{"compound": "IrHf2", "space_group": "I4/mcm", "method": "PBEsol", "remark": "without LO-TO splitting", "highest Γ-point phonon frequency [cm^-1]": 197}
{"compound": "ordered ZnS0.25Se0.5Te0.25", "space_group": "C2/m", "method": "r²SCAN", "remark": "without LO-TO splitting", "highest Γ-point phonon frequency [cm^-1]": 223}
{"compound": "SnPb3O6", "space_group": "R-3", "method": "PBEsol", "remark": "without LO-TO splitting", "highest Γ-point phonon frequency [cm^-1]": 636}
{"compound": "B2 AlPd", "system": "(001) biaxial strain, ε = -1.2%", "method": "HISS", "remark": "doubtful: the k-mesh, or the interpolation on it, may be too coarse; without LO-TO splitting", "highest Γ-point phonon frequency [cm^-1]": 238}
{"compound": "RhV2", "space_group": "Fd-3m", "system": "cell parameters taken from Fe2Rh", "method": "HSE06", "remark": "without LO-TO splitting", "highest Γ-point phonon frequency [cm^-1]": 486}
{"compound": "Sr3Na3P2Sb", "space_group": "P-62m", "method": "PET-OMAD-S (machine-learned potential)", "remark": "without LO-TO splitting", "highest Γ-point phonon frequency [cm^-1]": 218}
{"compound": "NiAs-type VS", "space_group": "P63/mmc", "method": "HSE06", "remark": "without LO-TO splitting", "highest Γ-point phonon frequency [cm^-1]": 407}
{"compound": "rock-salt strontium monoxide", "system": "under +1.2% shear between [001] and [110]", "method": "rigid-ion Morse (force field)", "remark": "without LO-TO splitting", "highest Γ-point phonon frequency [cm^-1]": 299, "measured": "unstrained SrO (Fm-3m): highest zone-centre phonon 224 cm⁻¹"}
{"compound": "PtAg2F6", "space_group": "R-3", "method": "PBEsol", "remark": "without LO-TO splitting", "highest Γ-point phonon frequency [cm^-1]": 555}
{"compound": "CdPt4Ba", "space_group": "F-43m", "method": "r²SCAN", "remark": "without LO-TO splitting", "highest Γ-point phonon frequency [cm^-1]": 196}
{"compound": "B20 nickel monosilicide", "system": "[001] axis strained uniaxially by +1.2%", "method": "PBEsol", "remark": "without LO-TO splitting", "highest Γ-point phonon frequency [cm^-1]": 384, "measured": "NiSi (Pnma): highest zone-centre phonon 398 cm⁻¹ (film, Raman scattering at room temperature)"}
{"compound": "ordered MgCl1.5Br0.5", "space_group": "Pmm2", "method": "r²SCAN+D3(BJ)", "remark": "without LO-TO splitting", "highest Γ-point phonon frequency [cm^-1]": 392}